Computed values

(111) antifluorite diberyllium boride surface, 15.8 Å thick film
functional: RPBE
remark: doubtful: it includes the strain energy of another functional's geometry
specific surface energy: 2.21 J m⁻²

MgSe3Zn2 (space group No. 156), Mg_i^0 defect, simulation box of 24 atoms
functional: r²SCAN
maximum atomic displacement in the host lattice: 2.586 angstrom

(001) FePtSi2 surface (space group No. 4), 14.0 Å thick film
functional: GGA-PBEsol
remark: doubtful
specific surface energy: 1.90 J m⁻²

MgO5Zn4 (space group No. 44)
functional: r2SCAN+D3(BJ)-ATM
electron effective mass: 0.24 m_0

IrTe2 (iridium ditelluride) (space group No. 12), (100) facet, 10.1 Å thick film
functional: GGA-PBE
calculated band gap: 0.00 eV
observed: bulk IrTe2 (C2/m): band gap = 0 eV (a metal, no gap)

Pb3S3Se2Sn2 (space group No. 12)
functional: DFT-LDA
V/N: 24.9 Å³/atom

(10-10) hcp hafnium surface, 21.9 Å thick film
functional: rev-vdW-DF2
remark: doubtful: it includes the strain energy of another functional's geometry
specific surface energy: 2.11 J m⁻²

HfS4Zr (space group No. 12), nanosheet, 2-layer
functional: HSE06@PBE
calculated band gap: 1.98 eV

Ba2Ni5Ge4 (space group C2/m), (100) surface, 10.8 Å film
functional: GGA-PBEsol
specific surface energy: 1.08 J m⁻²

Mg3O5Zn2 (space group No. 71)
functional: GGA-PBEsol
lattice parameter a: 2.999 angstrom
unit-cell edge length b: 4.235 angstrom
unit-cell parameter c: 14.98 angstrom
ρ_calc: 4.952 g cm⁻³
average distance from each atom to its closest neighbor: 2.111 angstrom
shortest interatomic distance d_min: 2.104 angstrom

Fe2NiO3, (001) film, about 13 Å thick, with Co for the outermost Fe
functional: GGA-PBE
remark: doubtful
electronic density of states near the Fermi level (within about 0.2 eV): 0.753 states/eV per atom

(100) IrPdSi2 surface (space group No. 31), 5.2 Å thick film
functional: GGA-PBE
specific surface energy: 1.79 J m⁻²

PtPdSi2 (space group Pmc21), under +2.4% of biaxial strain in the (010) plane (on the ordered crystal's own axes)
functional: GGA-PBEsol
electronic density of states near the Fermi level (within about 0.4 eV): 0.244 states/eV per atom

Hf3O8Zr (space group No. 10), V_Hf^0 defect (site 2 of 2), simulation box of 24 atoms
functional: HSE
calculated largest E_g near the Fermi energy: 2.941 eV
calculated HOMO-LUMO gap: 0.000 eV
net spin magnetic moment per cell: 4 μ_B
largest local magnetic moment (spin contribution): 0.678 μ_B

HfNbS4 (space group No. 10), nanosheet, 4-layer
functional: GGA-PBEsol
vacuum work function: 5.47 eV

3R-molybdenum diselenide
functional: PBE+D2
remark: doubtful: it includes the strain energy of another functional's geometry
formation enthalpy: -0.66 eV atom⁻¹
observed: MoSe2 (P63/mmc): formation enthalpy = -234.2 kJ/mol, or -0.8091 eV/atom (powder, 298.15 K, fluorine-combustion calorimetry)

ZrGeO4 (zirconium germanate) (space group No. 22), N_O defect (3-fold site), biaxially strained by +1.5% in the ordered crystal's own (110) plane, 1 out of 20
functional: DFT-LDA
net spin magnetic moment per cell: 1 μ_B
largest local magnetic moment (spin contribution): 0.380 μ_B

CNbPTa (space group No. 187)
functional: SevenNet-l3i5 (machine-learned potential)
formation enthalpy: -0.18 eV atom⁻¹

Bi2Sb2SeTe5 (space group No. 12), nanosheet, 2-layer
functional: rev-vdW-DF2
IP: 5.16 eV

AsBrCdCu, nanosheet
functional: r²SCAN
remark: doubtful
vacuum work function: 5.25 eV

gray tin (tin), (111) facet, H-capped slab of thickness 15.1 Å
functional: GGA-PBEsol
nucleus-to-nucleus film thickness excluding hydrogen atoms: 12.13 angstrom
smallest separation between two non-hydrogen atoms: 2.815 angstrom

GaAlO3 (space group R32), neutral F interstitial, 40-atom cell
functional: RPBE
calculated largest E_g near the Fermi energy: 3.843 eV
calculated HOMO-LUMO gap: 0.000 eV
observed: GaAlO3 (alloy, R-3c): band gap = 6.45 eV (film, XPS energy-loss onset)

ZrSn2S6 (space group C2/m)
functional: DFT-LDA
V/N: 21.8 Å³/atom

(11-20) C2PbSi surface (space group No. 160), 10.2 Å thick film
functional: GGA-PBEsol
specific surface energy: 1.35 J m⁻²